First-principles data

Formula; Space group; Case; Functional; Remark; Result; experiment
Sc2InS; R-3m; -; r2SCAN+rVV10; -; "mass density 4.76 g/cm3; energy relative to competing phases 28 meV/atom; atomisation energy per atom 4.88 eV/atom; DOS(EF) 0.49 per eV per atom"; -
perovskite CaNbO3; -; -; r2SCAN, from the optical spectrum; -; ħω_p (Drude) 4.05 eV; -
Bi2O2S; Pnnm; -; strained cells' levels (r2SCAN, without spin-orbit coupling); -; electron DP constant 3.4 eV; -
Cu2BeSiS4; I-42m; -; HSE06 with spin-orbit coupling where it matters, over all directions; -; me* 0.58 m0; -
Bi17W3O34; P1; -; r2SCAN+U; -; E_f -1.5 eV/atom; -
V2NiGa; Immm; (110) facet; r2SCAN meta-GGA; -; surface energy 2.4 J/m2; -
Bi8S3; R-3m; -; r2SCAN meta-GGA; -; E_f -0.2 eV/atom; -
Ba5Bi2O2; P4/mmm; -; HSE06, on the structure from r2SCAN, of the electrons alone, at long wavelengths; -; "refractive index n (HSE06) 2.823; HSE06 birefringence 0.239"; -
Ba2CoReO6; Fm-3m; -; r2SCAN+U; -; volume 13 Å³ per atom; -
CdGaON; Pmc21; -; r2SCAN meta-GGA; -; K0 135 GPa; -
NaCa2OsO6; P21; (001) facet; r2SCAN meta-GGA; -; surface energy 0.8 J/m2; -
thortveitite-type Y2Si2O7; -; temperature: 300; HSE06 hybrid DFT; -; "lattice thermal conductivity along the most conductive direction at 300 K from the Boltzmann transport equation with HSE06 11.45 W m⁻¹ K⁻¹; κL,avg (300 K, isotopically pure, BTE, HSE06) 9.45 W m⁻¹ K⁻¹; fractional four-phonon scattering rate Γ4/Γ_tot of heat-carrying phonons at 300 K from the HSE06 Boltzmann transport equation (BTE) 13.0 %; Λ at κ_cum/κL = 0.5 (HSE06 phonon BTE, 300 K) 47.3 nm; κ_lat (a axis, 300 K, HSE06 BTE) 11.41 W m⁻¹ K⁻¹; HSE06-BTE κl ∥ b at 300 K 7.31 W m⁻¹ K⁻¹"; thermal conductivity 5.4 W/(m K) (295 K)
AsPO5; P212121; (012) facet; r2SCAN meta-GGA; -; surface energy 1.2 J/m2; -
LiCuIn2Te4; I-4; -; Boltzmann equation in r2SCAN+rVV10; -; "off-diagonal fraction κOD/κL at 300 K (BTE, r2SCAN) 1.00 %; ratio of κL in the most conductive direction to that in the least conductive at 300 K (Boltzmann transport, r²SCAN) 1.00; 300 K lattice thermal conductivity (LTC) in the lowest-κ direction from r2SCAN Boltzmann transport calculations 5.45 W m⁻¹ K⁻¹; ⟨Γ/ω⟩ (phonon BTE, r2SCAN, 300 K) 1.65 %; direction-averaged lattice contribution to the thermal conductivity at 300 K from Boltzmann transport theory at the r2SCAN level 5.46 W m⁻¹ K⁻¹"; -
InAl2As3; P3m1; -; r2SCANh; -; "calculated lowest direct bandgap 1.88 eV; calculated band gap with SOC 1.76 eV; mass density 4.45 g/cm3; energy relative to competing phases 25 meV/atom"; -
HfAg3; Pmmn; -; r2SCAN meta-GGA; -; "shear modulus 41 GPa; Young's modulus 112 GPa"; -
BaGd2S4; Pnma; -; Boltzmann equation in the hybrid HSE06; without scattering by spins; "ratio of κL along the most conductive direction to that along the least conductive at 300 K (Boltzmann transport, HSE06) 2.31; κL along the lowest-κL direction (HSE06, 300 K) 1.74 W m⁻¹ K⁻¹; mean phonon thermal conductivity at 300 K from Boltzmann transport with the HSE06 hybrid functional 2.62 W m⁻¹ K⁻¹"; -
ScMn2SiC; Cmcm; -; r2SCAN meta-GGA; -; K0 156 GPa; -
GdMn6Ge6; P6/mmm; (11-22) facet; r2SCAN meta-GGA; -; surface energy 1.4 J/m2; -
Zn2TaN3; Cmc21; -; HSE06 hybrid DFT; -; "κ_lat (a axis, 300 K, HSE06 BTE) 20.47 W m⁻¹ K⁻¹; HSE06-BTE κl ∥ b at 300 K 21.11 W m⁻¹ K⁻¹; HSE06 lattice thermal conductivity κ_lat in the c direction at 300 K from the phonon Boltzmann equation 24.01 W m⁻¹ K⁻¹; Λ at κ_cum/κL = 0.5 (HSE06 phonon BTE, 300 K) 116.7 nm; κL,avg (300 K, isotopically pure, BTE, HSE06) 22.76 W m⁻¹ K⁻¹; fractional four-phonon scattering rate Γ4/Γ_tot of heat-carrying phonons at 300 K from the HSE06 Boltzmann transport equation (BTE) 6.5 %"; -
SiSe; Cmc21; -; r2SCANh; -; "calculated lowest direct bandgap 1.09 eV; calculated band gap with SOC 1.00 eV; mass density 3.48 g/cm3; energy relative to competing phases 56 meV/atom"; -
CsLaZnTe3; Cmcm; -; r2SCAN+rVV10; -; total magnetic moment per atom 0.0 Bohr magnetons per atom; -
Ti5Ga2C3; R-3m; start: r²SCAN; G0W0 from r2SCAN; -; "inelastic lifetime τ of 2 eV electrons in the G0W0 approximation 7.1 fs; inelastic mean free path of electrons at 2 eV from one-shot GW 2.0 nm; hot-hole lifetime at 2 eV (G0W0) 8.2 fs; hole λ_inel (2 eV, G₀W₀) 3.2 nm; inelastic mean free path of electrons at 5 eV from one-shot GW 0.5 nm"; -
La5Bi4Te; Immm; -; r2SCAN+rVV10; -; "signed spin polarisation of the current (majority +, minority −) 0.00 %; vF (rms) 5.71 10⁵ m/s; smallest principal value of the plasma frequency tensor 2.47 eV; ρλ figure of merit 42.5 10⁻¹⁶ Ω m²; (ρλ)_min (best transport axis) 39.4 10⁻¹⁶ Ω m²; ρ0λ along the worst transport axis 47.3 10⁻¹⁶ Ω m²"; -
SbSiTe3; R-3; -; DFT (PBEsol); -; calculated lowest direct bandgap 0.34 eV; band gap 0.6 eV (powder, optical absorption edge)
Li11TiP5; Cm; -; HSE06 hybrid DFT; -; calculated electronic band gap 1.2 eV; -
BiSc3Te3; P21/m; -; r2SCAN+rVV10; -; total magnetic moment per atom 0.0 Bohr magnetons per atom; -
HfZr2C2; C2/m; spin-orbit: if heavy; Ziman's formula (on r2SCAN's electron-phonon coupling, with PBEsol's spin-orbit correction); -; phonon-limited temperature coefficient of resistivity α (300 K) 0.451 % per K; -
Bi3ScS6; R-3; (11-20) surface; r2SCAN meta-GGA; -; IP 5.7 eV; -
Ti3CAs; Cmcm; spin-orbit: if heavy; r2SCAN meta-GGA; -; 300 K resistivity of 8-nm-wide square nanowires from r2SCAN, corrected for spin-orbit interaction where applicable 31.6 μΩ·cm; -
La3Ni2Ge2; Pbcm; -; DFT (PBEsol); -; "shear modulus 30 GPa; Young's modulus 81 GPa"; -
Ca3SnSe4; P4/mmm; -; strained cells' levels (r2SCAN, without spin-orbit coupling); -; DP constant for holes 2.7 eV; -